Computed values

With r2SCAN+D3(BJ), we obtain for a nanosheet of MoSTe [R3m] (1 layer thick) (remark: doubtful) an electron affinity (EA) of 4.94 eV.

Calculations on the (10-10) surface of hexagonal-diamond germanium (13.9 Å layer with hydrogen surface passivation) with HSE06 hybrid DFT yield an ionization potential (IP) of 4.60 eV.

Calculations on the (110) surface of chalcopyrite AgGaS2 [I-42d] (14.0 Å film) with r2SCAN meta-GGA yield a nearest-neighbor distance averaged over all atoms of 2.319 Å, a vertical distance between the film's topmost and bottommost nuclei of 13.23 Å and a shortest interatomic distance of 2.159 Å.

With r2SCAN+rVV10, we obtain for the (001) surface of Ni3Ga4 [C2/m] (t_film = 4.6 Å) a surface energy σ of 1.49 J m⁻².

Calculations on ZrTiSi2 [Pmn21] with r2SCAN meta-GGA yield an average volume per atom of 16.2 A^3/atom.

With DFT-LDA, we obtain for the (11-20) surface of L11 CuNi (t_film = 8.7 Å) a work function φ of 4.85 eV.

Calculations on neutral antisite Pt on the Bi sublattice in NiAs-type platinum monobismuthide [P63/mmc] (32 atoms per supercell) with DFT-LDA yield a DOS within ~0.4 eV of EF of 0.468 states/eV per atom.

Calculations on B12AsP [R3m] with PBEsol+D3(BJ) yield a GH of 183.6 GPa, an E_Hill of 423.6 GPa, a highest Γ-point phonon frequency of the simulation cell of 1060 cm⁻¹, a mixing enthalpy with respect to R-3m B6P and R-3m B6As of 3.958 meV per atom, a ν (Hill average) of 0.154 and a polycrystalline P-wave velocity of 11.86 km s⁻¹.

Calculations on a Te-for-I substitution in cesium dichloroiodide [R-3m] (substitution level 1/8) with MS2 yield a theoretical width of the largest electronic gap close to EF of 1.634 eV and a theoretical gap between the highest occupied and lowest unoccupied levels of 0.000 eV.

Calculations on the (110) surface of zinc-blende aluminum phosphide [F-43m] (t_film = 9.7 Å) with HSE06@PBE yield a theoretical min. direct gap of 2.025 eV. When bulk AlP (zincblende, F-43m) is measured, the smallest direct gap is 3.63 eV (4 K, optical).

Calculations on a sheet of Bi2Sb2Se3Te3 with GGA-PBE yield an ionization potential (IP) of 5.31 eV.

Calculations on the (001) surface of SnGe2O6 [C2/c] (t_film = 5.3 Å) with LAK yield an electron affinity (EA) of 5.45 eV.

With PBE+D3(BJ), we obtain for a nanosheet of ordered InTe0.75S0.25 (remark: doubtful) an ionization potential (IP) of 5.11 eV.

Calculations on the (11-20) surface of PbCdS2 [R-3m] (6.0 Å film) with HSE06@PBE yield an ionization potential (IP) of 5.05 eV.

With r2SCAN+D3(BJ), we obtain for SnSSe [P21/m] an a of 6.116 Å, a b-axis length of 3.745 Å, a lattice parameter c of 6.475 Å, a crystallographic density Dx of 5.144 g/cm3, a nearest-neighbor distance averaged over all atoms of 2.616 Å and a ∠(a, c) of the conventional cell of 90.61 degrees.

With GGA-PBE, we obtain for Ni2Si [Pnma] an a of 5.013 Å, a b-axis length of 3.733 Å and a lattice parameter c of 7.080 Å. When Ni2Si (Pnma) is measured, a = 5.007 Å (powder XRD at room temperature, on the paper's own axes).